- Hf2ZrSb (space group Cmcm): r2SCAN formation energy from the elements -0.49 eV/atom
- gamma-In<sub>2</sub>Se<sub>3</sub>: r2SCANh mean atomic volume 29.8 Å^3/atom; vs experimental value: volume 28.22 Å³/atom (diffraction)